Task: estimate the GGA-PBEsol result for the (100) surface of BaFe2PAs (space group I4mm) (7.7 Å film) (remark: doubtful).
Answer: surface energy σ 1.6 J m⁻²

Q: What does GGA-PBE give for rhombohedral ordered In0.5Ga0.5AlO3 (space group #146)?
A: The total (electronic + ionic) dielectric constant is 14.

Q: What does WC give for a Cd substitutional on Tl in cubic MgTlH3 (space group #221) (1 of 8 replaced) (remark: doubtful)?
A: The net spin magnetization integrated over the cell is 0.378 μB and the maximum spin magnetic moment on a single atom is 0.120 μB.

Task: estimate the r²SCAN+D3(BJ) result for an ultrathin sheet of rhombohedral yttrium monochloride (YCl) (space group #166) (3 ML).
Answer: mean distance to the closest neighbouring atom 2.764 Å, thickness between the outermost atoms 24.99 Å and average spacing between neighboring layers 9.333 Å

Experimentally, GeS (Pnma) has an electron affinity of 4.11 eV (photoemission ionisation energy minus band gap).
Task: estimate the rev-vdW-DF2 result for an ultrathin sheet of orthorhombic germanium(II) sulfide (space group #62) (2 ML).
Answer: EA 3.7 eV

Task: estimate the rev-vdW-DF2 result for neutral He at an interstitial site in orthorhombic ordered NbW0.5Mo0.5Se4 (space group #25) (pure-element reservoirs, 24-atom supercell).
Answer: ΔEf 0.7 eV

Experiment gives Au2O3 (Fdd2) a volume of 12.95 Å³/atom (diffraction).
Q: What does MACE-MPA-0 (machine-learned potential) give for orthorhombic digold trioxide (Au2O3) (space group #43)?
A: The average volume per atom is 14 Å³ per atom.

Q: What does revPBE give for Li3Ga2 (space group R-3m)?
A: The density of electronic states g(E) within roughly 0.2 eV on either side of the Fermi level is 0.198 states/eV per atom.